DFT results

B-Nb2O5 (C2/c) | LDA | volume 12 Å³ per atom [lab value: volume 11.91 Å³/atom (diffraction)]
ZnGeN2 (R3m) | PBE+D3(BJ) | volume 12 Å³ per atom [lab value: ZnGeN2 (Pna21): volume 11.40 Å³/atom (diffraction)]
HfNb2N3 (P-3m1) | PBEsol | volume 11 Å³ per atom
Si2GeSn (P-4m2), -3% uniaxial deformation along [001] | LDA | volume 23 Å³ per atom
Li9Ge4 (P63/mmc), +1.2% uniaxial deformation along [0001] | PET-MAD-S 1.6 (machine-learned potential) | volume 16 Å³ per atom [lab value: unstrained Li9Ge4 (Cmcm): volume 16.61 Å³/atom (diffraction)]
InGaN2 (P3m1), -4.5% uniaxial deformation along [1-100] | r2SCAN | volume 13 Å³ per atom
Nb5N6 (P63/mcm) | PET-MAD-S 1.6 (machine-learned potential) | volume 11 Å³ per atom [lab value: volume 11.02 Å³/atom (diffraction)]
Ge2BiSbS5 (R3m) | rev-vdW-DF2 | volume 23 Å³ per atom
Hf4Ni7Ge6 (Im-3m), +1.6% uniaxial deformation along [001] | r2SCAN | volume 14 Å³ per atom
BN (P-6m2), +0.5% uniaxial deformation along [11-20] | rev-vdW-DF2 | volume 9 Å³ per atom [lab value: unstrained BN (F-43m): volume 5.91 Å³/atom (diffraction)]
MgCdS2 (R3m), -1.5% biaxial strain in the (10-10) plane | PBEsol | volume 23 Å³ per atom
CsLuNiO3 (Imm2) | LDA | volume 14 Å³ per atom